Simulation summary

WC gives monoclinic FeCl₂ (C2/m) (uniaxial [010] strain of +1%) (remark: not the ground state) a calculated energy gap of 0.00 eV.

HSE06 predicts that AgSe2NbO7 (Cmcm) has a calculated energy gap of 2.78 eV. In experiments on it, the band gap is 3.12 eV (powder, 295 K, diffuse reflectance).